When ordered GaP0.5As0.5 [F-43m] is calculated with LDA, the calculated lowest direct bandgap is 0.808 eV. As measured, GaP0.5As0.5 (alloy, F-43m) has a smallest direct gap of 2.04 eV (polycrystal, 1e+17 carriers per cm³, 300 K, electroreflectance). When Pt3SSe5 [P3m1] is calculated with PBE0, the calculated energy gap is 0.00 eV. When In2AlSb3 [P3m1] is calculated with r²SCAN+rVV10 (remark: without LO-TO splitting), the highest phonon wavenumber at q = 0 (without LO–TO splitting) is 315 1/cm. When NiSc [Pm-3m] ((001)-plane biaxial strain: -1.5%) is calculated with MACE-MPA-0 (machine-learned potential) (remark: without LO-TO splitting), the highest phonon wavenumber at q = 0 (without LO–TO splitting) is 178 1/cm. When Ce2CdSnO6 [R3] is calculated with PBEsol, the formation energy per atom is -2.37 eV atom⁻¹. When B2 NbRu [Pm-3m] is calculated with WC, the volume per atom is 15.6 Å3/atom. In the lab, NbRu (Pm-3m) shows a volume of 16.14 Å³/atom (diffraction). When TaNbO5 [Cm] (-2.25% biaxial strain in the (001) plane, other dimensions held) is calculated with HSE06@PBE, the calculated energy gap is 4.86 eV. We ran LDA on wurtzite InSb (+0.8% uniaxial deformation along [1-100]) and found that its calculated energy gap is 0.00 eV. Experiment gives unstrained InSb (zincblende, F-43m) a band gap of 0.18 eV (298 K). We ran RPBE on SrZn2Sb2 [P-3m1] (+1.5% uniaxial deformation along [11-20]) (remark: doubtful) and found that its mean density of states in a window of roughly ±0.2 eV centred on E_F is 0.040 states/eV per atom. When rock-salt ZrN (ε_biax = +3% in the (001) plane, all other strains zero) is calculated with r2SCAN (remark: without LO-TO splitting), the highest phonon wavenumber at q = 0 (without LO–TO splitting) is 476 1/cm. When rutile MgF2 ((001)-plane biaxial strain: +1.6%) is calculated with PBE, the volume per atom is 11.5 Å3/atom. Experimentally, unstrained MgF2 (P42/mnm) has a volume of 10.87 Å³/atom (diffraction). We ran LDA on NaBi2 [Fd-3m] and found that its volume per atom is 32.4 Å3/atom. When HfZrTi2N4 [R3m] (+3% biaxial strain in the (0001) plane) is calculated with PBE, the volume per atom is 11.2 Å3/atom. When TiPbCSn [P3m1] is calculated with MACE-MPA-0 (machine-learned potential), the formation energy per atom is 0.72 eV atom⁻¹. When HfZr4O10 [R-3m] is calculated with PBEsol, the direction-averaged hole mass m_h (harmonic mean) is 0.708 m₀. We ran SevenNet-0 (machine-learned potential) on SiO2 [P6_222] (-2.4% uniaxial deformation along [1-100]) and found that its volume per atom is 13.9 Å3/atom. Measurements on unstrained SiO2 (P6222) find a volume of 13.23 Å³/atom (diffraction). When Li2TiTeO6 [R3] is calculated with PBEsol, the volume per atom is 9.9 Å3/atom. When a 2D slab of BiInSe3 (in-plane uniaxial ε = +3.6%, ⊥ shortest lattice translation) is calculated with LDA, the calculated lowest direct bandgap is 0.754 eV. We ran PBE on WRuO4 [Cmmm] ((100)-plane biaxial strain: -0.75%) and found that its volume per atom is 10.9 Å3/atom. When WNiSi [Amm2] (+1.5% [010]/[100] shear strain) is calculated with PBE, the average nearest-neighbor distance ⟨d_NN⟩ is 2.423 Å, the minimum first-shell coordination distance d_min of W is 2.669 Å and the d_max from W to its first coordination shell is 2.977 Å. When rock-salt TiN is calculated with LDA, the second-order elastic constant C44 is 177.9 GPa, the ν (Hill average) is 0.228, the isotropic aggregate V_P is 10.35 km s⁻¹, the polycrystalline transverse sound velocity is 6.143 km s⁻¹ and the Debye temperature from elastic constants is 970.4 K. In the lab, it shows a C44 of 163 GPa (cubic), a Poisson's ratio of 0.19 (polycrystal, 298 K), a longitudinal speed of sound of 9.4 km/s (Brillouin scattering), a transverse speed of sound of 5.72 km/s (Brillouin scattering) and a Debye temperature of 636 K (rock-salt (B1)). When MnFePb4 [I422] is calculated with MACE-MPA-0 (machine-learned potential), the second-order elastic constant C44 is 15.48 GPa, the ν (Hill average) is 0.339, the isotropic aggregate V_P is 2.675 km s⁻¹, the polycrystalline transverse sound velocity is 1.321 km s⁻¹ and the Debye temperature from elastic constants is 154.2 K. When Sc2AgCuCl8 [P-4] ((110)-plane biaxial strain: +3%) is calculated with PBEsol, the strain-induced change in total energy is 1.481 meV atom⁻¹ and the average of the two in-plane principal stresses (tension taken as positive) is 0.359 GPa. When Sb [P4/mmm] is calculated with WC, the mean density of states in a window of roughly ±0.4 eV centred on E_F is 0.530 states/eV per atom. We ran PET-MAD-S 1.6+D3(BJ) (machine-learned potential) on YPtBi [F-43m] (remark: without LO-TO splitting) and found that its highest phonon wavenumber at q = 0 (without LO–TO splitting) is 162 1/cm. We ran PBE on ordered CdSe0.5Te0.5 [P-4m2] and found that its formation energy per atom is -0.50 eV atom⁻¹. When LaIn3 [Pm-3m] (on the lattice of LuIn3) is calculated with LDA, the calculated energy gap is 0.00 eV. In experiments on unstrained LaIn3 (AuCu3 type, Pm-3m), the band gap is 0 eV (a metal, no gap). We ran PBEsol on Sn2Si3C5 [R3m] (+3% biaxial strain in the (10-10) plane) and found that its unit-cell parameter c is 41.60 Å, its ρ is 4.842 g cm⁻³, its average nearest-neighbor distance ⟨d_NN⟩ is 1.955 Å, its minimum first-shell coordination distance d_min of Si is 1.884 Å, its d_max from Si to its first coordination shell is 2.024 Å and its lattice strain Δd/d_0 of the (10-10) planes is -1.270 %. When Ba2ZrTiO6 [Fm-3m] is calculated with PBE, the volume per atom is 14.0 Å3/atom. We ran optB86b-vdW on Ba2TiRuO6 [Fm-3m] and found that its net magnetic moment μ is 0.20 μB/atom. We ran PBE0@PBE on AlInGa4As6 [Cm] ((001)-plane biaxial strain: +3.6%) (remark: doubtful: a single step from semilocal orbitals may not be sound here) and found that its calculated lowest direct bandgap is 0.738 eV. We ran MACE-MPA-0 (machine-learned potential) on ordered HgSe0.8Te0.2 [I-4m2] (+1% uniaxial deformation along [100]) and found that its volume per atom is 32.4 Å3/atom.